* Cu$_{2}$MoO$_{4}$ (space group Fd$\bar{3}$m): HSE06 hybrid DFT atomic volume 11.9 Å³/atom
* CuVO$_{3}$ (space group Im$\bar{3}$): r2SCAN meta-GGA (remark: doubtful: two programs disagree under PBEsol) reflectance R at λ = 589 nm 32.60 %, optical extinction coefficient at a wavelength of 589 nm 1.621, optical extinction coefficient at a wavelength of 193 nm 1.123
* C6H2B2Cl2Se4 (space group P-1): r2SCAN+D3(BJ) ΔH$_{f}$ -0.14 eV atom⁻¹
* Ir$_{2}$NiCuAl$_{2}$ (space group P4mm): OFR2 DOS within ~0.4 eV of E$_{F}$ 0.533 states/eV per atom
* Zr2Ir2InAl (space group P-6m2): r2SCAN meta-GGA ΔH$_{f}$ -0.72 eV atom⁻¹
* Sc6Ru3Pd2 (space group Immm): HSE06 hybrid DFT theoretical band gap 0.00 eV
* RuPt4Zn (space group P4/mmm): rev-vdW-DF2 DOS within ~0.2 eV of E$_{F}$ 0.833 states/eV per atom
* Hg$_{3}$GeO$_{4}$ (space group P1): r2SCAN meta-GGA lattice parameter a 5.294 Å, b-axis length 5.517 Å, cell length c 5.726 Å, mass density 8.444 g cm⁻³, average nearest-neighbor distance 1.892 Å
* Mg$_{2}$PbZnTe$_{4}$ (space group Cm): DFT (PBEsol) ⟨d$_{NN}$⟩ (Pb site, 4-fold coordination) 3.082 Å
* TlZnI$_{3}$ (space group C2/m): rev-vdW-DF2 lowest photon energy hν with α ≥ 10 μm⁻¹ 2.996 eV, reflectance R at λ = 589 nm 20.51 %, real refractive index (589 nm) 2.655, optical extinction coefficient at a wavelength of 589 nm 0.000, real refractive index (193 nm) 1.721, optical extinction coefficient at a wavelength of 193 nm 1.375
* scheelite CaWO$_{4}$, uniaxial [001] strain of +1.5%: MACE-MPA-0 (machine-learned potential) atomic volume 13.8 Å³/atom [experiment: unstrained CaWO4 (I41/a): volume = 13.02 Å³/atom (298 K, diffraction)]
* Lu$_{5}$FeAg$_{4}$ (space group P4/mmm): r2SCAN meta-GGA DOS within ~0.2 eV of E$_{F}$ 0.791 states/eV per atom, degree of spin polarisation around E$_{F}$ -29.91 %, largest local spin magnetic moment μ$_{spin}$ 2.137 μ_B
* TiVFeCo (space group F$\bar{4}$3m): PBEsol+DMFT (remark: doubtful: differences from other cells or methods may come from unequal k-meshes, smearings or other settings) largest screened d-shell local moment in the paramagnetic phase 0.714 μ_B, largest instantaneous d-shell moment m$_{inst}$ 1.962 μ_B, mass enhancement m*/m 1.990
* WNb$_{3}$C$_{2}$N$_{2}$ (space group P3m1): HSE06 hybrid DFT softest optical mode frequency at q = 0 (negative if unstable) 116.9 1/cm
* MgZn$_{2}$S$_{3}$ (space group P$\bar{3}$m1): DFT (PBEsol) ΔH$_{f}$ -0.85 eV atom⁻¹
* V3Cr3Ge2 (space group R32): PBEsol+DMFT theoretical band gap 0.00 eV
* HfZrPd$_{12}$In$_{2}$ (space group I4/mmm): rMS-RPBEl theoretical band gap 0.00 eV
* rock-salt InN (space group Fm-3m): r2SCAN meta-GGA compression modulus 186 GPa [experiment: bulk modulus = 170 GPa (rocksalt)]
* Hf$_{4}$Ru$_{3}$Co (space group Pmmm), -0.5% biaxial strain parallel to (001): r2SCAN meta-GGA magnetic moment 0.16 μB/atom
* BaAl$_{2}$Zr$_{2}$O$_{8}$ (space group P$\bar{3}$): r2SCAN meta-GGA conduction-band effective mass 0.54 m_e
* Pb2SnTiO6 (space group Fm-3m): DFT (PBEsol) theoretical E$_{g}$ (direct) 2.547 eV
* La$_{2}$AgPb (space group Fm$\bar{3}$m): r2SCAN meta-GGA mass density 8.148 g cm⁻³, average nearest-neighbor distance 3.398 Å, lattice parameter a 7.848 Å, ⟨d$_{NN}$⟩ (Pb site, 8-fold coordination) 3.398 Å
* MoH3F3 (space group R3m), at 4 GPa: MACE-MPA-0+D3(BJ) (machine-learned potential) (remark: doubtful: it relaxed to a cell whose proportions differ from the given one's by over 8%) atomic volume 8.1 Å³/atom
* Al$_{5}$InSb$_{2}$As$_{4}$ (space group P3m1): DD-RSH-CAM lowest photon energy hν with α ≥ 10 μm⁻¹ 2.679 eV, reflectance R at λ = 589 nm 31.16 %, real refractive index (589 nm) 3.523, optical extinction coefficient at a wavelength of 589 nm 0.113, real refractive index (193 nm) 1.238, optical extinction coefficient at a wavelength of 193 nm 2.649